First-principles data

1. Zn$_2$CaSb$_2$ (space group P-3m1, #164): r2SCAN cell volume per atom 25 A^3/atom [expt.: volume = 25.50 Å³/atom (diffraction)]
2. Sc$_2$Ba$_3$O$_5$Cl$_2$ (space group I4/mmm, #139): HSE06+D3 cell volume per atom 17 A^3/atom
3. CaNiIn4 (space group Cmcm): PBEsol cell volume per atom 22 A^3/atom [expt.: volume = 22.13 Å³/atom (diffraction)]
4. Ge$_2$TeS$_2$ (space group Cc, #9): r2SCAN+rVV10 cell volume per atom 33 A^3/atom
5. Zn$_{17}$Mg$_2$ (space group R-3m, #166): r2SCAN cell volume per atom 15 A^3/atom
6. CsNbTe3 (space group P63mc): r2SCAN+rVV10 cell volume per atom 36 A^3/atom
7. GaIn$_2$TlSe$_4$ (space group I222, #23): r2SCAN+rVV10 cell volume per atom 27 A^3/atom
8. FeMg$_{30}$CaO$_{32}$ (space group P4/mmm, #123): r2SCAN+U cell volume per atom 9 A^3/atom
9. Sb$_2$TeS$_2$ (space group R3m, #160): vdW-DF-cx cell volume per atom 26 A^3/atom
10. SnS$_2$ (space group Fd-3m, #227): r2SCAN+rVV10 cell volume per atom 23 A^3/atom
11. Zr4NiRu3 (space group Im-3m): r2SCAN cell volume per atom 17 A^3/atom
12. Pb$_3$GeO$_5$ (space group P2$_1$, #4): PBEsol cell volume per atom 17 A^3/atom [expt.: volume = 16.69 Å³/atom (diffraction)]